Computed values

crystal & space group & system & measured & method & V/N [A^3/atom] \\
\hline
Si$_{5}$C & Imm2 & at 4.5 GPa & - & LDA & 15.4 \\
ordered In$_{0.8}$Ga$_{0.2}$P & I-4 & -1.5% uniaxial strain along [100] & - & r²SCAN+D3(BJ)-ATM & 24.2 \\
scheelite-type hafnium orthosilicate & I4$_{1}$/a & -1.2% biaxial strain in the (110) plane & unstrained HfSiO4 (I41/amd): volume 10.73 Å³/atom (diffraction) & MACE-MPA-0 (machine-learned potential) & 9.8 \\
RbMgBi & P4/nmm & - & - & r²SCAN & 36.0 \\
Au$_{3}$VSe$_{4}$ & P-43m & +1.5% biaxial strain in the (110) plane & - & GGA-PBEsol & 26.7 \\
SnSiO4 & Cmmm & +3% biaxial strain in the (010) plane & - & OFR2 & 10.5 \\
TaNi$_{2}$ & Fd-3m & - & TaNi2 (I4/mmm): volume 13.23 Å³/atom (diffraction) & SevenNet-l3i5 (machine-learned potential) & 12.9 \\
ordered Ba$_{0.75}$Sr$_{0.25}$ClBr & I4mm & - & - & PET-OMAD-S (machine-learned potential) & 33.1 \\
ordered AlSb$_{0.6}$As$_{0.4}$ & Cm & +2.25% biaxial strain in the (001) plane & - & BEEF-vdW & 28.4 \\
Zn2SSe & C2 & - & - & MS1 & 21.3 \\
ilmenite-type MnNiO$_{3}$ & R-3 & - & - & r²SCAN & 9.3 \\
ordered Cd$_{0.4}$Zn$_{0.6}$Te & I-4m2 & - & - & Stillinger-Weber (force field) & 30.5 \\